Simulation summary

BiGeTe<sub>3</sub> (R-3, #148); DFT (r2SCAN); enthalpy of formation -0.20 eV/atom
CrFe<sub>3</sub>Si<sub>4</sub> (P2<sub>1</sub>, #4); r2SCAN+DMFT at 600 K with a fixed double counting, paramagnetic, with an assumed rate for phonons; dc resistivity ρ at T = 600 K (DMFT) 277 μΩ cm
niobium monosulfide (NbS) (P-6m2, #187); DFT (r2SCAN); average volume per atom 15.6 A^3/atom; vs experiment: volume = 15.55 Å³/atom (diffraction)
HfZn<sub>2</sub>In (P4/mmm, #123); DFT (r2SCAN); average volume per atom 17.7 A^3/atom
Sc<sub>4</sub>Rh<sub>3</sub>Ir (I4/mmm, #139); DFT (r2SCAN); bulk modulus B 158 GPa
Nd<sub>3</sub>WCr<sub>2</sub>B<sub>12</sub> (Cmmm, #65), (133) face; DFT (r2SCAN); surface formation energy 2.24 J/m2
SrTa2O6 (P-31m); hybrid DFT (HSE06); theoretical band gap 6.06 eV; vs experiment: SrTa2O6 (orthorhombic, Pnma): band gap = 4.4 eV
RbSnBi (C2221); r2SCANh; enthalpy of formation -0.35 eV/atom
tetragonal platinum(II) sulfide; r2SCAN+rVV10; average volume per atom 18.4 A^3/atom; vs experiment: volume = 18.36 Å³/atom (diffraction)
gallium arsenate (GaAsO<sub>4</sub>) (I4<sub>1</sub>md, #109); DFT (r2SCAN); G-modulus 115 GPa; Young's modulus of elasticity 292 GPa
TaNiB<sub>2</sub> (C2/m, #12); DFT-PBEsol; average volume per atom 9.4 A^3/atom; vs experiment: TaNiB2 (Pnma): volume = 9.58 Å³/atom (diffraction)
La<sub>2</sub>Zr<sub>2</sub>O<sub>5</sub>S<sub>2</sub> (I4/mmm, #139); DFT (r2SCAN); calculated density 5.07 g/cm³; E<sub>compound</sub> − E<sub>competing</sub> phases -9 meV/atom; cohesive energy per atom 6.99 eV/atom
PbSc<sub>2</sub>O<sub>4</sub> (Pnma, #62), (100) face; DFT (r2SCAN); surface formation energy 0.59 J/m2
VMn (Pm-3m), no spin; DFT (r2SCAN); enthalpy of formation -0.14 eV/atom
YBiTe3 (R-3m); r2SCAN+rVV10; average volume per atom 35.0 A^3/atom
V<sub>2</sub>ReMn (P4/mmm, #123); DFT (r2SCAN); largest atomic magnetic moment 2.76 Bohr magnetons; magnetic polarization J 0.10 T; magnitude of the spin polarization at the Fermi level 15 %
YCuTe<sub>2</sub> (P3m1, #156), temperature: 900, bands: hse06, carriers: holes, doping: 19; phonons at Γ and the response to a field (r2SCAN); static relative permittivity supplied to AMSET 16.8; effective POP energy 21 meV
CdSc<sub>2</sub>O<sub>4</sub> (Cmcm, #63); DD-r2SCANH with spin-orbit coupling; DD-r²SCANH direct–fundamental gap difference E<sub>g</sub>,dir − E<sub>g</sub> 0.04 eV
Cd2PI (I-42d); DFT (r2SCAN); bulk modulus B 35 GPa
Li<sub>5</sub>MgZnAs<sub>3</sub> (P3m1, #156); DFT (r2SCAN); E<sub>compound</sub> − E<sub>competing</sub> phases 24 meV/atom
Sc<sub>2</sub>PdSi<sub>3</sub> (Fmmm, #69); DFT (r2SCAN); G-modulus 62 GPa; Young's modulus of elasticity 156 GPa
iron vanadate (FeVO<sub>4</sub>) (F-43m, #216), temperature: 300; PET-OMat, anharmonic (SCPH), on a structure that the potential relaxed and DFT didn't; static frequency of the softest supercell mode at room temperature from SCPH with an MLIP 20 cm^-1; lowest static phonon frequency among unit-cell-doubling modes at room temperature from SCPH using a machine-learning interatomic potential 20 cm^-1; anharmonicity score σ^A with quantum zero-point fluctuations at room temperature from SCPH using an MLIP 0.27; vibrational free energy at room temperature from SCPH with a machine-learned potential 33.6 meV/atom; dynamical stabilization temperature (SCPH, machine-learned potential) 0.0 K; MLIP-based SCPH anharmonicity σ at room temperature excluding zero-point fluctuations 0.30
TlCu<sub>3</sub>Se<sub>2</sub> (C2/m, #12); r2SCAN+rVV10; enthalpy of formation -0.24 eV/atom
Co<sub>5</sub>Te<sub>8</sub> (P-3m1, #164); DFT (r2SCAN); calculated density 7.77 g/cm³; E<sub>compound</sub> − E<sub>competing</sub> phases 19 meV/atom; cohesive energy per atom 3.35 eV/atom; electronic DOS g(E<sub>F</sub>) 0.27 per eV per atom